We ran PBEsol on Sc₂IrAgAl₄ [Amm2, #38] (-1.5% biaxial strain in the (010) plane) and found that its theoretical band gap is 0.00 eV. We ran MACE-MPA-0 (machine-learned potential) on Pd6Cu2B [Fm-3m] and found that its lowest optical phonon at the zone centre (negative if imaginary) is 48.03 cm⁻¹. When Mn₂Fe₃Ni₅ [P4/mmm, #123] is calculated with r2SCAN (remark: doubtful: it relaxed to a cell whose proportions differ from the given one's by over 8%), the net magnetic moment is 1.99 μB/atom. When C₄H₅N₃Se [P-1, #2] (at 3 GPa) is calculated with r2SCAN+D3(BJ), the lattice constant a is 6.191 Å, the lattice constant b is 6.330 Å, the lattice constant c is 6.613 Å, the density is 2.384 g/cm³, the mean distance to the nearest neighbour is 1.185 Å and the shortest distance from N to its first shell of neighbours is 1.029 Å. When Zr5Cr [Cmmm] is calculated with EV93, the density of states within about 0.2 eV of the Fermi level is 1.457 states/eV per atom, the spin polarisation near the Fermi level is -15.15 % and the largest spin moment on one atom is 2.631 μB. When Li₃LaAg₄ [R-3m, #166] is calculated with PET-OMAD-S (machine-learned potential), the formation energy is -0.14 eV/atom. We ran MACE-MPA-0 (machine-learned potential) on Sn₆Se₅S [P-62m, #189] and found that its bulk modulus is 45 GPa. When VMnFeAl [F-43m] is calculated with r2SCAN (remark: doubtful), the net magnetic moment is 1.01 μB/atom. In experiments on it, the saturation moment per atom is 0.21 μB (quaternary Heusler with Fe/Mn disorder, 3 K, isothermal magnetization). When Nb₃CuFe₂ [P4/mmm, #123] is calculated with SevenNet-l3i5 (machine-learned potential) (remark: doubtful: it relaxed to a cell whose proportions differ from the given one's by over 8%), the lowest optical phonon at the zone centre (negative if imaginary) is -34.28 cm⁻¹. We ran PET-OMAD-S (machine-learned potential) on W₃CAs [Cmcm, #63] (remark: doubtful: the cell is unstable against strain in DFT) and found that its bulk modulus is 240 GPa. We ran r2SCAN on InBi₂S₄ [Pbam, #55] and found that its volume is 24.8 Å³/atom. When C₅FeO₅ [C2/c, #15] (at 3 GPa) is calculated with r2SCAN+D3(BJ), the theoretical band gap is 3.72 eV. We ran BLYP on In₂VF₆ [C2/m, #12] (spins alternating (010) planes) and found that its net magnetic moment is 0.00 μB/atom. We ran PBEsol+DMFT on IrCo₄ [C2/m, #12] (-0.8% uniaxial strain along [100]) and found that its largest lasting moment of a d shell in the paramagnet is 0.618 μB, its largest instantaneous moment of a d shell is 1.584 μB and its mass enhancement of the quasiparticles is 1.875. When ZnCu₇ [Fm-3m, #225] is calculated with HSE06 (remark: doubtful: it includes the strain energy of another functional's geometry), the formation energy is -0.03 eV/atom. When TaMn₂Ga [P4/mmm, #123] is calculated with PBEsol, the formation energy is -0.22 eV/atom.